Calculated properties

formula, symmetry, case, lab value, functional, remark, theoretical band gap [eV]
Pb3SnO, "Pm-3m, cubic", on the lattice of Ca3SnO, -, hybrid DFT (HSE06), -, 0.00
cubic AlAs, -, +4.5% uniaxial strain along [001], unstrained AlAs (F-43m): band gap 2.17 eV (298 K), HSE06@PBE, -, 1.98
ScBiAl2O6, "R3, rhombohedral", -, -, GW (G0W0 from PBEsol), "doubtful: the step to a band edge, which was taken from another method's bands, may not hold here", 4.39
cubic SrTiO3, -, on the lattice of BaTiO3, "unstrained SrTiO3 (cubic perovskite, Pm-3m): band gap 3.25 eV", RPBE, -, 1.75
In4GaAs2P3, "I-4m2, tetragonal", -, -, hybrid DFT (HSE06), -, 0.82
In2SeS, "Pmn21, orthorhombic", -, -, HSE06@PBE, -, 1.81
delafossite CuRhO2, R-3m, +1.5% biaxial strain in the (0001) plane, "unstrained CuRhO2 (3-layer polytype, R-3m): band gap 1.9 eV (powder, absorption edge in diffuse reflectance)", DFT-PBE, -, 0.70
ReSSe, P-3m1, "+2% biaxial strain in the (0001) plane, other dimensions held", "unstrained ReSSe (alloy, P-1): optical gap 1.39 eV (exciton peak in optical absorption)", r2SCAN+rVV10, -, 0.00